DFT results

[HSE] ZnIn2PbAs4 (I-42m, tetragonal): volume per atom = 27.7 Å³/atom
[MS1] Ge2HfZrO6 (Pm, monoclinic): formation energy per atom = -2.56 eV per atom
[AM05] K3NaNb4O12 (Im-3m, cubic): computed smallest valence-to-conduction band gap at the same k-point = 1.596 eV
[SOGGA] Ti5Se4 (I4/m, tetragonal), under an applied pressure of 2.5 GPa: computed VBM–CBM gap = 0.00 eV
[GGA-PBEsol] Au6InSb (I4/mmm, tetragonal): K_0 = 129 GPa
[DFT-LDA] Al8P5As3 (Pm, monoclinic) (remark: doubtful: it includes the strain energy of another functional's geometry): formation energy per atom = -0.55 eV per atom
[r2SCAN+rVV10] Sc4AgNi2Cd (R-3m, rhombohedral), fixed Sc4AgNi2Zn cell: computed VBM–CBM gap = 0.00 eV
[r2SCAN+rVV10] V2MoS4Se2 (P-6m2, hexagonal): mass density = 4.646 g/cm^3, average distance from each atom to its closest neighbor = 2.419 angstrom, cell length a = 3.223 angstrom, c = 19.23 angstrom, average distance from the V site to its 6 nearest neighbors = 2.371 angstrom
[rev-vdW-DF2] PtPdSe3S (Cm) (remark: doubtful: it relaxed to a cell whose proportions differ from the given one's by over 8%): DOS near E_F (about ±0.4 eV) = 0.251 states/eV per atom
[r2SCAN+D3(BJ)] C16H11BrO (P21/c), at 1.5 GPa (remark: doubtful): electron effective mass = 5.45 m_0
[EAM (force field)] FePt3 (R-3m, rhombohedral): volume per atom = 13.9 Å³/atom [observed: FePt3 (Pm-3m): volume = 14.42 Å³/atom (diffraction)]
[PET-OMat-S (machine-learned potential)] InGa6P4Sb3 (Cm) (remark: without LO-TO splitting): highest phonon wavenumber at q = 0 (without LO–TO splitting) = 336 1/cm
[GGA-PBEsol] Co2Pt2NiAl5 (Amm2, orthorhombic), -1.2% uniaxial deformation along [010]: magnetic moment = 0.08 μB per atom
[GGA-PBEsol] L12 ScGa3 (Pm-3m): formation energy per atom = -0.55 eV per atom
[r²SCAN] Ba3CaRh2O8 (P-3m1, trigonal): magnetic moment = 0.14 μB per atom
[GGA-PBEsol] ZrRuSi (Pnma), -1.2% uniaxial strain along [001]: volume per atom = 15.8 Å³/atom [observed: unstrained ZrRuSi (P-62m): volume = 15.78 Å³/atom (diffraction)]